GW (G₀W₀@PBEsol) gives wurtzite InP (space group P63mc) (+1.6% uniaxial strain along [1-100], other dimensions held) a calculated band gap of 1.1 eV. Experiment gives InP (P63mc) a band gap of 1.42 eV (nanostructure, 300 K, photoluminescence).
GW (G₀W₀@PBE) gives TiHfCl8 (space group P2) a calculated band gap of 5.0 eV.
DFT (r2SCAN) gives CdZn2Se3 (space group Cmc21) (at the lattice parameters of Zn2CdS3) a calculated band gap of 2.1 eV.
SCAN gives YGe2SbTe5 (space group P3m1) a calculated band gap of 0.5 eV.